Li₂Nb₃O₃ (lithium niobium oxide) [Cm, no. 8]; r²SCAN; volume: 11.8 Å³ per atom
Zr4V5Mo3 [P-6m2]; PBEsol; volume: 16.7 Å³ per atom
YAlB₂O₆ [C2/c, no. 15]; r2SCAN0; volume: 8.5 Å³ per atom
CaMn₂Co₅ intermetallic [P3̄m1, no. 164]; r²SCAN; volume: 15.6 Å³ per atom
YPdSbO₅ [Pbam, no. 55], NSP calculation; r²SCAN; volume: 12.6 Å³ per atom
Ge₅OSe₄ [P3̄, no. 147]; r2SCAN+rVV10; volume: 22.4 Å³ per atom
GdV intermetallic [P4/nmm, no. 129]; r²SCAN; volume: 23.7 Å³ per atom
Mn2Au2O5 [P-1]; r2SCAN+U; volume: 12.4 Å³ per atom
Cd₄AlPTe₄ [P2₁, no. 4]; r2SCAN+rVV10; volume: 31.1 Å³ per atom
Cu₂RuO₅ (copper ruthenium oxide) [C2/c, no. 15]; r²SCAN; volume: 9.8 Å³ per atom
Au3SbSe4 [P-1]; r2SCAN+rVV10; volume: 23.6 Å³ per atom
LiTiSCl₃ [P3̄1m, no. 162]; rev-vdW-DF2; volume: 20.3 Å³ per atom
SiTe₃ [P1̄, no. 2], NSP calculation; r2SCAN+rVV10; volume: 34.7 Å³ per atom
Cr₂OsO₆ (chromium osmium oxide) [P4₂/mnm, no. 136]; r2SCAN+U; volume: 10.2 Å³ per atom
FeRuO₄ (iron ruthenium oxide) [P2₁2₁2, no. 18]; r²SCAN; volume: 10.2 Å³ per atom
Hf₂B (hafnium boride) [Cmcm, no. 63]; r²SCAN; volume: 16.1 Å³ per atom
Y₂Sc₃Ni₃ intermetallic [Pccn, no. 56]; r²SCAN; volume: 20.1 Å³ per atom
LiNi₂Fe₃O₄(BO₃)₂ [Pbam, no. 55]; r2SCAN+U; volume: 9.5 Å³ per atom
Pt₃RhO₅ (platinum rhodium oxide) [P4₂/m, no. 84]; r2SCAN+rVV10; volume: 12.3 Å³ per atom
U₄Co₄GaAl intermetallic [P2/m, no. 10]; r²SCAN; volume: 15.6 Å³ per atom
KMgMnF₆ (potassium magnesium manganese fluoride) [Cccm, no. 66]; r2SCAN+U; volume: 13.7 Å³ per atom
BaNiO2 [Cmcm]; r2SCAN+U; volume: 15.7 Å³ per atom; vs measured: volume = 15.66 Å³/atom (diffraction)
Ca₃RhBi₃ intermetallic [Pnma, no. 62]; r²SCAN; volume: 30.0 Å³ per atom
PaNiAg4 [P21/m]; r²SCAN; volume: 17.8 Å³ per atom
NaZnP (sodium zinc phosphide) [P6₃/mmc, no. 194]; r²SCAN; volume: 19.9 Å³ per atom
NiIn₄C₂ (nickel indium carbide) [C2/m, no. 12]; r2SCAN+rVV10; volume: 18.7 Å³ per atom
WMoFe2 [R3m]; PBEsol; volume: 12.7 Å³ per atom
HfMn₃Rh₃Pd intermetallic [R3̄m, no. 166]; r²SCAN; volume: 15.1 Å³ per atom
K2Na3B3 [P-1]; r²SCAN; volume: 32.6 Å³ per atom
YSc₄N₅ (yttrium scandium nitride) [C2/m, no. 12]; r²SCAN; volume: 12.1 Å³ per atom
NaCr₂W₂OF₁₁ [C2, no. 5]; r2SCAN+U; volume: 13.7 Å³ per atom
TiSn₃O₅ (titanium tin oxide) [P2/c, no. 13]; r2SCAN+rVV10; volume: 15.1 Å³ per atom